PET-OMat-S (machine-learned potential) gives tetragonal Hf$_2$N$_5$NbZr$_2$ (space group I4/mmm) (remark: without LO-TO splitting) a maximum zone-center phonon frequency (no LO-TO splitting) of 554 cm⁻¹.
PET-MAD-S 1.6 (machine-learned potential) predicts that Si3Ge2Sn (space group P3m1) (-0.5% biaxial strain in the (0001) plane) (remark: without LO-TO splitting) has a maximum zone-center phonon frequency (no LO-TO splitting) of 473 cm⁻¹.
MACE-MPA-0+D3(BJ) (machine-learned potential) predicts that cuprite (cuprous oxide) (uniaxial strain ∥ [111]: -1.5%) (remark: without LO-TO splitting) has a maximum zone-center phonon frequency (no LO-TO splitting) of 635 cm⁻¹. In the lab, unstrained Cu2O (cuprite, Pn-3m) shows a highest zone-centre phonon of 605 cm⁻¹ (single crystal, infrared reflectance with Kramers-Kronig transformation).
PET-MAD-S 1.6 (machine-learned potential) gives tetragonal BiClF$_2$La$_2$ (space group P4mm) (remark: without LO-TO splitting) a maximum zone-center phonon frequency (no LO-TO splitting) of 282 cm⁻¹.
MACE-MPA-0 (machine-learned potential) gives trigonal BaO$_6$PbSnSr (space group P3m1) (remark: without LO-TO splitting) a maximum zone-center phonon frequency (no LO-TO splitting) of 565 cm⁻¹.
r²SCAN predicts that rhombohedral GaN$_2$Sc (space group R$\bar{3}$m) (remark: without LO-TO splitting) has a maximum zone-center phonon frequency (no LO-TO splitting) of 659 cm⁻¹.
PBE+D3(BJ) gives CdZnO2 (space group Pmc21) (+2.25% biaxial strain in the (010) plane, other dimensions held) (remark: without LO-TO splitting) a maximum zone-center phonon frequency (no LO-TO splitting) of 493 cm⁻¹.
PET-OMat-S (machine-learned potential) gives β-mercury sulfide (constrained to the CdS lattice) (remark: without LO-TO splitting) a maximum zone-center phonon frequency (no LO-TO splitting) of 169 cm⁻¹. Measurements on HgS (F-43m) find a highest zone-centre phonon of 177 cm⁻¹ (film, optical spectra).
PBE gives tetragonal GeN$_4$Sn$_2$ (space group I$\bar{4}$2d) (remark: without LO-TO splitting) a maximum zone-center phonon frequency (no LO-TO splitting) of 744 cm⁻¹.
PET-OMat-S (machine-learned potential) gives rhombohedral PbSe$_2$Zn (space group R3m) (remark: without LO-TO splitting) a maximum zone-center phonon frequency (no LO-TO splitting) of 188 cm⁻¹.
PET-OMAD-S (machine-learned potential) gives monoclinic As$_4$CaCd$_4$Sr (space group C2/m) (remark: without LO-TO splitting) a maximum zone-center phonon frequency (no LO-TO splitting) of 190 cm⁻¹.
PBE gives tetragonal MoO$_6$W (space group P4/mmm) (biaxial ε$_∥$ = +1.5%, (001) plane) (remark: without LO-TO splitting) a maximum zone-center phonon frequency (no LO-TO splitting) of 895 cm⁻¹.
MACE-MPA-0 (machine-learned potential) gives trigonal BaCaMgO$_8$Sn$_2$Sr (space group P3m1) (remark: without LO-TO splitting) a maximum zone-center phonon frequency (no LO-TO splitting) of 737 cm⁻¹.
GFN1-xTB (tight binding) predicts that silicon (Si) (remark: without LO-TO splitting) has a maximum zone-center phonon frequency (no LO-TO splitting) of 440 cm⁻¹. Experiment gives it a highest zone-centre phonon of 520 cm⁻¹ (diamond cubic, single crystal, micro-Raman).
PBE predicts that rutile ZnF2 (space group P42/mnm) (+0.75% shear strain between [001] and [100]) (remark: without LO-TO splitting) has a maximum zone-center phonon frequency (no LO-TO splitting) of 480 cm⁻¹. As measured, unstrained ZnF2 (rutile, P42/mnm) has a highest zone-centre phonon of 522 cm⁻¹ (single crystal, B2g mode).
PBEsol gives a two-dimensional crystal of SSeSn$_2$ (remark: without LO-TO splitting) a maximum zone-center phonon frequency (no LO-TO splitting) of 272 cm⁻¹.
PBEsol gives tetragonal Al$_5$AsSb$_4$ (space group I$\bar{4}$) (remark: without LO-TO splitting) a maximum zone-center phonon frequency (no LO-TO splitting) of 326 cm⁻¹.
PET-OMat-S (machine-learned potential) gives trigonal Al$_4$As$_5$Ga$_2$Sb (space group P3m1) (remark: without LO-TO splitting) a maximum zone-center phonon frequency (no LO-TO splitting) of 359 cm⁻¹.
PBE predicts that cubic nickel disilicide (NiSi$_2$) (space group Fm$\bar{3}$m) (remark: without LO-TO splitting) has a maximum zone-center phonon frequency (no LO-TO splitting) of 313 cm⁻¹.
PET-MAD-S 1.6 (machine-learned potential) predicts that zinc-blende SiGe (space group F-43m) (+0.75% biaxial strain in the (001) plane) (remark: without LO-TO splitting) has a maximum zone-center phonon frequency (no LO-TO splitting) of 409 cm⁻¹. Experiment gives Si0.5Ge0.5 (diamond-type random alloy, Fd-3m) a highest zone-centre phonon of 490 cm⁻¹ (film, 300 K, Raman scattering).
PET-OMat-S (machine-learned potential) predicts that monoclinic AsNb$_2$O$_{10}$Ta (space group Pm) (remark: without LO-TO splitting) has a maximum zone-center phonon frequency (no LO-TO splitting) of 977 cm⁻¹.
PET-OMAD-S (machine-learned potential) predicts that monoclinic C$_2$Ge$_2$PbSi$_3$ (space group Cm) (remark: without LO-TO splitting) has a maximum zone-center phonon frequency (no LO-TO splitting) of 863 cm⁻¹.
PET-OMat-S (machine-learned potential) predicts that tetragonal As$_2$CaPd$_2$ (space group I4/mmm) (biaxial ε$_∥$ = -4.5%, (001) plane) (remark: without LO-TO splitting) has a maximum zone-center phonon frequency (no LO-TO splitting) of 217 cm⁻¹.
PBE gives cubic Ca$_2$O$_6$PbTi (space group Fm$\bar{3}$m) (remark: without LO-TO splitting) a maximum zone-center phonon frequency (no LO-TO splitting) of 804 cm⁻¹.
PET-MAD-S 1.6 (machine-learned potential) predicts that a two-dimensional crystal of Ge$_2$SSe (+2.4% in-plane biaxial strain) (remark: doubtful: it relaxed to a cell whose proportions differ from the given one's by over 8%; without LO-TO splitting) has a maximum zone-center phonon frequency (no LO-TO splitting) of 324 cm⁻¹.
SevenNet-0 (machine-learned potential) gives TaNbV4 (space group F-43m) (remark: without LO-TO splitting) a maximum zone-center phonon frequency (no LO-TO splitting) of 164 cm⁻¹.
LDA gives a sheet of aluminum chloride (AlCl3) (+2% biaxial strain in its plane) (remark: without LO-TO splitting) a maximum zone-center phonon frequency (no LO-TO splitting) of 489 cm⁻¹.
PBEsol gives AlB2-type scandium diboride (uniaxial strain ∥ [1$\bar{1}$00]: -1.5%) (remark: without LO-TO splitting) a maximum zone-center phonon frequency (no LO-TO splitting) of 820 cm⁻¹.
LDA predicts that hexagonal-diamond germanium (space group P6$_3$/mmc) (remark: doubtful: the k-mesh, or the interpolation on it, may be too coarse; without LO-TO splitting) has a maximum zone-center phonon frequency (no LO-TO splitting) of 300 cm⁻¹. In experiments on Ge (P63/mmc), the highest zone-centre phonon is 299 cm⁻¹ (4-layer polytype, powder, Raman).
PBEsol predicts that wurtzite ZnO (space group P63mc) (remark: without LO-TO splitting) has a maximum zone-center phonon frequency (no LO-TO splitting) of 530 cm⁻¹. In the lab, it shows a highest zone-centre phonon of 552 cm⁻¹ (the silent B1 mode, at 10 K, by inelastic neutron scattering, on a single crystal).
PBEsol predicts that delta-zirconium dihydride (remark: without LO-TO splitting) has a maximum zone-center phonon frequency (no LO-TO splitting) of 1228 cm⁻¹.
r²SCAN predicts that cubic rubidium hexaiodoplatinate (remark: without LO-TO splitting) has a maximum zone-center phonon frequency (no LO-TO splitting) of 178 cm⁻¹.